## NiPS$_3$ (C2/m), -1% biaxial strain in the (001) plane
PBE+D3(BJ) results
max. atomic spin moment m$_s$: 1.067 Bohr magnetons
energy difference ΔE with respect to the unstrained lattice: 2.255 meV/atom
mean in-plane normal stress in the tension-positive convention: -1.941 GPa
expt.: unstrained NiPS3 (monoclinic layered honeycomb, C2/m): ordered moment = 1.05 μB (for Ni, quoted from earlier experiment)

## Zn$_6$Co$_{11}$B$_6$ (Pmmm)
GGA-PBE results
length of lattice vector a: 2.692 Å
lattice parameter b: 7.984 Å
c-axis lattice parameter: 10.72 Å

## sapphire (Al$_2$O$_3$), at 15 GPa
GGA-PBEsol results
calculated VBM–CBM gap: 6.67 eV
expt.: Al2O3 (α (sapphire), R-3c) at ambient pressure: band gap = 8.8 eV

## Ge$_9$C (R3m)
PET-MAD-S 1.6 (machine-learned potential) results
remark: without LO-TO splitting
highest phonon wavenumber at q = 0 (without LO–TO splitting): 634 cm-1

## Co$_3$Fe (Pmm2), -0.5% biaxial strain in the (001) plane
TPSS results
electronic density of states near the Fermi level (within about 0.2 eV): 1.038 states/eV per atom
average Fermi velocity: 2.365 10⁵ m/s
spin polarization ratio near the Fermi energy: -63.78 %
max. atomic spin moment m$_s$: 2.419 Bohr magnetons

## Sn$_2$CaSrO$_6$ (Pmma), Pmma order with 67% unlike pairs
MACE-MPA-0 (machine-learned potential) results
E$_{form}$: -2.37 eV atom⁻¹

## NbTa$_3$C$_4$ (R-3m)
PET-MAD-S 1.6 (machine-learned potential) results
V/N: 11.2 Å³ per atom

## VTa$_3$S$_{10}$ (Amm2)
r²SCAN results
V/N: 27.8 Å³ per atom

## zincblende BiGa, -0.8% uniaxial strain along [001]
PBEsol+D3(BJ) results
energy difference ΔE with respect to the unstrained lattice: 0.240 meV/atom
uniaxial stress (tension positive): -0.302 GPa

## Pb2ZrFeO6 (Fm-3m)
r²SCAN results
remark: doubtful: it includes the strain energy of another functional's geometry
E$_{form}$: -1.99 eV atom⁻¹

## In3AlO6 (R3)
MACE-MPA-0+D3(BJ) (machine-learned potential) results
E$_{form}$: -2.12 eV atom⁻¹

## Sn$_8$AuCo (C222)
r²SCAN results
electronic density of states near the Fermi level (within about 0.2 eV): 0.363 states/eV per atom

## Ni4GeSi3 (Pm)
GFN1-xTB (tight binding) results
remark: doubtful: it relaxed to a cell whose proportions differ from the given one's by over 8%
V/N: 13.8 Å³ per atom

## Al$_5$V$_2$ (P4/mbm), +0.5% uniaxial strain along [100]
LDA results
electronic density of states near the Fermi level (within about 0.4 eV): 0.609 states/eV per atom

## W2Mo2S7Se (Cm)
PBE+D3(BJ) results
E$_{form}$: -0.93 eV atom⁻¹

## InAlPAs (Pm)
GGA-PBEsol results
avg. NN distance at the Al site (4 neighbors): 2.430 Å

## CsCl-type NaI
GW (G0W0 from PBEsol) results
calculated VBM–CBM gap: 4.07 eV
expt.: NaI (Fm-3m): optical gap = 5.6 eV (lowest absorption peak)

## SnGe2SeTe2 (P3m1)
MACE-MPA-0 (machine-learned potential) results
V/N: 28.7 Å³ per atom

## willemite-II Si$_3$N$_4$, -4.5% biaxial strain in the (110) plane
PBE+D3(BJ) results
calculated VBM–CBM gap: 3.66 eV
expt.: unstrained Si3N4 (amorphous): band gap = 5.0 eV (stoichiometric)

## Cu2S (P43212)
r²SCAN+D3(BJ)-ATM results
V/N: 14.4 Å³ per atom
expt.: volume = 15.02 Å³/atom (diffraction)

## Zr$_3$HfO$_8$ (I-42m), +1.5% biaxial strain in the (110) plane
GGA-PBEsol results
V/N: 11.3 Å³ per atom

## ZnCdTeSe (I2$_1$2$_1$2$_1$)
GGA-PBE results
calculated E$_g$^dir: 0.718 eV

## Bi2FeAlO6 (P4/mmm), at 12 GPa
PET-OMat-S (machine-learned potential) results
V/N: 10.5 Å³ per atom

## AuCu3-type Sn$_3$Th, -2% biaxial strain in the (001) plane
GGA-PBEsol results
V/N: 25.5 Å³ per atom
expt.: unstrained Sn3Th (Pm-3m): volume = 26.31 Å³/atom (diffraction)

## Ca$_6$As$_2$Cl$_3$Br$_3$ (P4mm)
SevenNet-0 (machine-learned potential) results
energy per atom referenced to the Pmmm atomic arrangement: -3.040 meV/atom

## Ba2TiSnO6 (Fm-3m), -1.2% biaxial strain in the (001) plane
PET-OMat-S (machine-learned potential) results
remark: without LO-TO splitting
highest phonon wavenumber at q = 0 (without LO–TO splitting): 730 cm-1

## Ag$_2$Te (F-43m), at 2 GPa
GGA-PBE results
length of lattice vector a: 6.567 Å
calculated density: 8.051 g cm⁻³
mean NN distance: 2.844 Å
shortest bond length from Ag to its first coordination sphere: 2.844 Å
longest center-to-vertex distance in the Ag coordination polyhedron: 2.844 Å
volumetric strain: -3.066 %
expt.: Ag2Te (hessite, P21/c) at ambient pressure: density = 8.5 g/cm³

## In2TeO (Ima2)
MACE-MPA-0 (machine-learned potential) results
remark: doubtful: it relaxed to a cell whose proportions differ from the given one's by over 8%
V/N: 29.7 Å³ per atom

## zuktamrurite (FeP$_2$), +3% biaxial strain in the (001) plane
GGA-PBEsol results
remark: doubtful: the gap is so narrow that the bands may be inverted
directionally averaged hole effective mass (harmonic mean): 3.709 m_e

## AgO$_4$I (I-42m), +0.5% biaxial strain in the (001) plane
SCAN results
calculated VBM–CBM gap: 0.29 eV
expt.: unstrained AgO4I (I41/a): band gap = 1.69 eV (direct)

## SiC (P6$_3$/mmc)
PET-MAD-S 1.6 (machine-learned potential) results
remark: doubtful: it includes the strain energy of another functional's geometry
E$_{form}$: 0.20 eV atom⁻¹
expt.: SiC (cubic, beta, F-43m): formation enthalpy = -65.3 kJ/mol (298.15 K)

## SiGeO$_4$ (F-43m)
GGA-PBE results
remark: doubtful
V/N: 19.6 Å³ per atom